[DFT (r2SCAN)] PrNi2Ge2 [I4/mmm] (remark: 4f levels left out): calculated band gap = 0.00 eV
[optB86b-vdW] BiTe3 [R-3m]: calculated band gap = 0.24 eV
[hybrid DFT (HSE06)] schafarzikite-type MnSb2O4: calculated band gap = 2.62 eV [measured: band gap = 2.65 eV (optical band gap)]
[DFT (r2SCAN)] Cs13S2 [R-3]: calculated band gap = 0.00 eV
[hybrid DFT (HSE06)] BiFeS [P2_1/c]: calculated band gap = 0.00 eV
[optB86b-vdW] ordered W0.5Mo0.5Te2 [P-6m2]: calculated band gap = 0.75 eV
[DD-RSH-CAM with spin-orbit coupling] chalcopyrite ZnSiP2 [I-42d]: calculated band gap = 1.95 eV [measured: band gap = 2.17 eV (chalcopyrite)]
[hybrid DFT (HSE06)] ZnBe3Se4 [P-43m]: calculated band gap = 3.56 eV